DFT results

NaSbSeTe in R3m, No. 160 | PBEsol | atomic volume 28 Å^3/atom
TaPd3 in Pmmn, No. 59 | PBEsol | formation energy per atom -0.5 eV/atom; vs experiment: TaPd3 (I4/mmm): formation enthalpy -144.4 kJ/mol (direct synthesis calorimetry at 1473 K)